LDA run on alpha-lanthanum finished: volume per atom = 32.2 Å³/atom [experimental value: volume = 37.42 Å³/atom (diffraction)]
B3LYP run on corundum-type Mg₄Nb₂O₉ finished: theoretical lowest direct bandgap = 5.61 eV